Computed values

Dy4CrGa12 [Im-3m]; r²SCAN (remark: 4f levels left out); calculated E_g: 0.00 eV
ordered Ba₀.₅Sr₀.₅TiO₃ [I4mm, #107]; HSE06; calculated E_g: 3.38 eV; vs lab value: Ba0.5Sr0.5TiO3 (alloy, Pm-3m): band gap 3.46 eV (film, optical absorption edge)
CuMg₂GaS₄ [I4̄, #82]; HSE06; calculated E_g: 2.99 eV
Fe₇Si₄O₁₆ [P2₁/c, #14]; HSE06; calculated E_g: 0.85 eV
chalcopyrite BeSnAs2 [I-42d], start: r²SCAN; GW (G0W0@r²SCAN); calculated E_g: 1.51 eV
SrPd₂Ga₃ [Cmcm, #63]; r²SCAN; calculated E_g: 0.00 eV
La₂PdCu₅ [Cmcm, #63]; r²SCAN; calculated E_g: 0.00 eV
ordered ZnSiSb₀.₃₇₅As₁.₅P₀.₁₂₅ [C2, #5]; r²SCANh; calculated E_g: 1.60 eV
MgNi₂F₆ [P3̄1m, #162]; r²SCAN; calculated E_g: 3.29 eV
BeCdGe₂As₄ [I4̄, #82]; HSE06; calculated E_g: 1.01 eV
PbCu₁₆Hg₇Ge₈S₃₂ [Cm, #8]; r²SCANh; calculated E_g: 1.19 eV
K₂AgNbS₄ [Fddd, #70]; DD-RSH-CAM with spin-orbit coupling; calculated E_g: 4.04 eV
ThCu₂P₂ [P3̄m1, #164]; r²SCAN; calculated E_g: 0.24 eV
Cu₁₆Cd₈Si₇CSe₂₄S₈ [Cm, #8]; r²SCANh; calculated E_g: 1.46 eV
melilite-type Ba₂CdGe₂O₇; HSE06; calculated E_g: 4.63 eV
Na₂Se₂O₇ [P1̄, #2]; HSE06; calculated E_g: 5.18 eV